Calculated properties

DFT (PBEsol) predicts that TiSiN₂O (Cc) (+1.2% biaxial strain in the (001) plane) has a strain energy Es of 2.677 meV/atom and a mean biaxial stress (tension positive) of 2.546 GPa.

SevenNet-l3i5 (machine-learned potential) gives Zn₃CdO₄ (P3m1) a formation energy per atom of -1.30 eV/atom.

SevenNet-l3i5 (machine-learned potential) gives cubic strontium titanate (Pm3̄m) (started as Pm-3m) an atomic volume of 12.3 Å3/atom. As measured, it has a volume of 11.85 Å³/atom (diffraction).

PET-OMat-S (machine-learned potential) predicts that magnesium oxide (F4̄3m) (on the lattice of ZnO) has a G_Hill of 52.93 GPa, an E_Hill of 136.7 GPa, an elastic stiffness coefficient c11 of 147.1 GPa, an elastic stiffness coefficient c12 of 90.62 GPa, an elastic stiffness coefficient c44 of 80.53 GPa and a polycrystalline Poisson's ratio ν (Hill average) of 0.292. Experiment gives MgO (periclase, Fm-3m) a shear modulus of 131 GPa (298 K, VRH aggregate from single-crystal moduli). Experiment gives unstrained MgO (Fm-3m) a Young's modulus of 305 GPa (ceramic) and a Poisson's ratio of 0.18 (298 K).